DFT results

## Tb6ScS8 (Fm-3m), (100) surface
DFT-r2SCAN results
surface energy: 0.69 J/m²

## CsCu4Se3 (P4/mmm)
DFT-PBEsol results
shear modulus: 17 GPa
Young's modulus: 46 GPa

## orthorhombic dicalcium silicide
HSE06+D3 results
formation energy: -0.57 eV per atom
expt.: formation enthalpy -168 kJ/mol (powder, 298 K, Knudsen effusion mass spectrometry and microbalance)

## Ga₃SiCN₃ (Pmn2₁, no. 31)
DFT-r2SCAN results
density: 5.47 g/cm³
energy above competing phases: 70 meV/atom
cohesive energy: 4.97 eV/atom

## Cu₂InAlSe₂S₂ (C2, no. 5)
DFT-r2SCAN results
bulk modulus: 73 GPa

## NiRh₂Se₄(311) surface (C2/m, no. 12)
r2SCAN+rVV10 results
work function: 5.18 eV

## Na₃NiO₃ (P-1, no. 2)
DFT-r2SCAN results
density: 3.10 g/cm³
energy above competing phases: 15 meV/atom
cohesive energy: 3.72 eV/atom

## SrNiIn₄ (Cmcm, no. 63)
DFT-PBEsol results
bulk modulus: 58 GPa

## Ho₂Ni₂Al (Immm, no. 71)
DFT-r2SCAN results
ratio of the second-greatest to the greatest of the three principal plasma energies: 0.76
share of sunlight that a flat surface absorbs: 39 %
transmittance of daylight through a film 10 nm thick: 25 %
plasmonic quality −ε1/ε2 at 633 nm: 0.11
reflectance at 633 nm: 56 %
contrast of the reflectance between polarisations at 633 nm: 7 points

## SrLaMgTaO₆(001) surface (Pc, no. 7)
DFT-r2SCAN results
surface energy: 1.40 J/m²

## MnTa₂S₄ (P-3m1, no. 164)
r2SCAN+rVV10 results
largest atomic moment: 3.94 μB
magnetisation: 0.00 T
size of the spin polarisation at Fermi level: 0.00 %
lead of parallel spins over the best other order: -77 meV per magnetic atom

## AgZnInSe₃ (C222₁, no. 20)
r2SCAN+rVV10, without spin-orbit coupling, at 300 K results
density-of-states mass of the electrons: 0.09 mₑ
density-of-states mass of the holes: 0.80 mₑ

## AgZn₂InS₄ (I-42m, no. 121)
full matrix elements in PBEsol, on HSE06's bands results
electron mobility from full matrix elements: 490 cm²/(V s)

## calcium sulphate (P6₂22, no. 180)
DFT-r2SCAN results
net magnetic moment: 0.00 μB per atom

## PuIn₂Sb (P4/mmm, no. 123)
r2SCAN, with independent particles results
film's extinction coefficient k at 365 nm: 3.05
film's refractive index n at 365 nm: 1.97

## μ-Nb₆Co₇(10-11) surface
r2SCAN+rVV10 results
surface energy: 3.04 J/m²

## Sr₂YAg₅Se₆ (C2/m, no. 12)
a photodiode's simulation (drift-diffusion, with HSE06's gap and AMSET on r2SCAN's bands) results
photodiode bandwidth: 2.38 GHz
bandwidth-efficiency product: 2.38 GHz
saturation current density: 196.6 A/cm²
quantum efficiency at 355 nm: 100 %

## Zr₆ON (R32, no. 155)
DFT-r2SCAN results
shear modulus: 66 GPa
Young's modulus: 171 GPa

## Hg₃V₂O₈ (Cmce, no. 64)
DFT-HSE06 results
net magnetic moment: 0.00 μB per atom

## CaLaGe₃ (Cmcm, no. 63)
r2SCAN, from the optical spectrum results
plasma energy of the free electrons: 2.98 eV

## Sr2GeO4 (P21/c), temperature: 300
DFT-PBEsol results
lattice thermal conductivity along c at 300 K by the Boltzmann equation in PBEsol: 1.63 W/(m K)

## MgCd₂O₃ (Cmc2₁, no. 36)
DFT-r2SCAN results
shear modulus: 25 GPa
Young's modulus: 71 GPa

## germanium ditelluride (P2₁/c, no. 14)
DFT-HSE06 results
theoretical least direct gap: 0.90 eV

## Mg₇Al₂₂O₄₀ (Cm, no. 8)
r2SCAN0 results
static dielectric constant: 8.1
expt.: Mg0.7Al2.2O4 (alloy, spinel, Fd-3m): static permittivity 7.7 (ceramic, at microwave frequency)

## Cu2GaAlS4 (I-4)
r2SCAN with the gap of HSE06, with independent particles results
film's extinction coefficient k at 193 nm: 1.02
film's refractive index n at 193 nm: 2.60

## P4O7S (P-1), (-111) surface
r2SCAN+rVV10 results
surface energy: 0.17 J/m²

## CsSm₂CuS₄ (Cmcm, no. 63)
r2SCAN+rVV10 results
density: 5.20 g/cm³
energy above competing phases: -18 meV/atom

## Ir3Te8 (R-3)
DFT-r2SCAN results
formation energy: -0.29 eV per atom

## La4Ti3O12 (R-3), (11-26) surface
DFT-r2SCAN results
surface energy: 1.14 J/m²

## Ta4CN (C2/m)
Eliashberg theory (on r2SCAN's linear response, with PBEsol's spin-orbit correction) results
product of λ and the phonons' mean square energy in r2SCAN, with any correction for spin-orbit coupling: 561 meV²
logarithmic mean energy of the phonons that couple in r2SCAN, with any correction for spin-orbit coupling: 20.8 meV

## Sr₂Pt₂Cd(011) surface (Immm, no. 71)
r2SCAN+rVV10 results
work function: 3.34 eV

## gadolinium disulfide (P2₁/c, no. 14)
DFT-r2SCAN results
formation energy: -1.98 eV per atom